Compound; Symmetry; System; Method; Remark; Result; experiment
intermetallic Ti2Ta2Ru; #139; -; DFT (PBEsol); -; ΔEf -0.3 eV atom⁻¹; -
lithium hafnium iodide (Li2HfI6); #148; -; rev-vdW-DF2; -; theoretical band gap 2.1 eV; -
Sn2SiGe5; Cm; -; SCAN; doubtful: it includes the strain energy of another functional's geometry; formation energy referenced to the Cm phases of SnSi3 and SnGe3 -0.164 meV atom⁻¹; -
trigonal Se; -; +1% uniaxial strain along [0001]; MVS; -; theoretical Eg (direct) 1.612 eV; unstrained Se (P3221): smallest direct gap 1.95 eV (at an unstated temperature)
RbAgH2I4; #23; -; r²SCAN+D4; -; "lowest zone-center optical phonon frequency (negative if imaginary) 19.13 cm^-1; average high-frequency dielectric constant 3.836; zero-frequency electronic refractive index (directional average) 1.958"; -
BeCdGe2Sb4; I-4; -; r2SCAN meta-GGA; -; "density ρ 5.513 g/cm^3; average nearest-neighbor distance 2.566 Å; unit cell dimension a 6.107 Å; c-axis lattice parameter 12.17 Å; mean bond length between the Sb site and its 4 nearest neighbours 2.645 Å"; -
calcium iron oxide (Ca3Fe2O5); #71; -; r²SCAN+rVV10; -; ΔEf -2.5 eV atom⁻¹; -
AlBN2; #6; -0.75% biaxial strain in the (100) plane; r²SCAN+rVV10; -; "largest N–ligand distance in the first coordination shell 1.599 Å; perpendicular strain ε⊥ along the (100) normal 0.309 %"; -